Calculated properties

crystal & space group & system & method & remark & result & measured \\
\hline
Sr2MnZnO2Te2 & Cm & - & r2SCANh & - & volume per atom 23.8 A^3/atom & - \\
V$_2$Mo & Fmmm & - & r2SCAN+SOC & - & DOS near E$_F$ (about ±0.2 eV) 1.086 states/eV per atom; ⟨v$_F$⟩ 4.452 10⁵ m/s & - \\
LiCu$_2$VSe$_4$ & P$\bar{4}$2m & - & PBEsol & doubtful & static k value 7.4 & - \\
Cd$_6$HgSe$_3$Te$_4$ & R3m & - & MACE-MPA-0 (machine-learned potential) & - & lowest ω$_{opt}$(Γ) (< 0 if imaginary) 15.25 1/cm & - \\
PtSBr$_2$ & P2$_1$/m & biaxially strained by -2% in the (100) plane & TPSS & - & calculated smallest direct gap 1.428 eV & - \\
SrCaAgBi & F-43m & - & WC & - & volume per atom 28.9 A^3/atom & - \\
chalcopyrite CuInSe$_2$ & - & biaxially strained by +0.8% in the (110) plane & r2SCAN+rVV10 & - & calculated bandgap energy 0.00 eV & unstrained CuInSe2 (chalcopyrite, I-42d): band gap = 0.99 eV \\
CdAsSe$_3$ & R$\bar{3}$ & - & mBEEF & doubtful & hole effective mass (harmonic mean over directions) 1.034 m0 & - \\
full-Heusler MnFe$_2$Si & - & biaxially strained by -1.6% in the (110) plane & r2SCAN & - & volume per atom 10.5 A^3/atom & unstrained MnFe2Si (Fm-3m): volume = 10.92 Å³/atom (diffraction) \\
ZrPdAuZn & F-43m & - & PBEsol & without LO-TO splitting & highest-frequency Γ mode without LO–TO splitting 178 1/cm & - \\
Ti$_4$Fe & I4/m & - & PBEsol & - & volume per atom 14.8 A^3/atom & - \\
Ti3Pt3Ge2C & I-4m2 & - & PBEsol0 & - & calculated bandgap energy 2.15 eV & - \\
Al3P2As & Imm2 & -1.6% biaxial strain in the (001) plane & DD-r2SCANH & - & calculated smallest direct gap 2.460 eV & - \\
ScInO3 & P63/mmc & - & r2SCAN & - & volume per atom 12.9 A^3/atom & - \\
Ti$_2$NbB$_2$ & P4/mbm & - & PBEsol & - & volume per atom 11.7 A^3/atom & - \\
scheelite LuVO$_4$ & - & biaxially strained by +1% in the (110) plane & PBEsol & - & lowest ω$_{opt}$(Γ) (< 0 if imaginary) 106.8 1/cm; average high-frequency dielectric constant 5.298; n$_{avg}$ (long-wavelength limit, mean over directions) 2.302 & - \\
Nb$_3$W & Pm$\bar{3}$n & under +1.12% shear between [001] and [110] & HSE06 & - & calculated bandgap energy 0.00 eV & - \\
Tl$_2$ZrF$_6$ & P$\bar{3}$m1 & under an applied pressure of 2.5 GPa & r2SCAN & - & lowest ω$_{opt}$(Γ) (< 0 if imaginary) 46.92 1/cm; average high-frequency dielectric constant 3.046; n$_{avg}$ (long-wavelength limit, mean over directions) 1.745; double refraction (n$_e$ − n$_o$) -0.041 & - \\
Ti$_2$Ag$_2$Cu$_2$InAl & P$\bar{4}$m2 & - & PET-OMat-S (machine-learned potential) & - & Voigt–Reuss–Hill shear modulus 34.33 GPa; modulus of elasticity (Hill average) 93.58 GPa; second-order elastic constant C$_{11}$ 185.8 GPa; second-order elastic constant C$_{12}$ 49.74 GPa; second-order elastic constant C$_{13}$ 105.8 GPa; second-order elastic constant C$_{33}$ 129.7 GPa & - \\
LaSr$_4$ & R$\bar{3}$m & - & LDA & - & calculated bandgap energy 0.00 eV & - \\
NbP$_2$ & C2/m & +3.6% axial strain in the [010] direction & PBEsol & - & volume per atom 16.0 A^3/atom & - \\
MgWO$_4$ & I4$_1$/a & - & HSE06 & - & volume per atom 11.0 A^3/atom & MgWO4 (P2/c): volume = 10.98 Å³/atom (diffraction) \\
Mn$_3$PdPt$_2$Ni$_6$ & C2/m & - & SevenNet-0 (machine-learned potential) & - & Voigt–Reuss–Hill shear modulus 54.93 GPa; modulus of elasticity (Hill average) 144.7 GPa; highest Γ-point phonon frequency of the simulation cell 239.2 1/cm; mixing enthalpy with respect to P4/mmm MnPtNi$_2$ and P4/mmm MnPdNi$_2$ -5.358 meV/atom; isotropic Poisson ratio (VRH) 0.318; v$_L$ (polycrystal) 4.278 km s⁻¹ & - \\
Ni$_3$AuIn$_8$ & Pm$\bar{3}$m & - & vdW-DF-cx & - & enthalpy of formation -0.04 eV per atom & - \\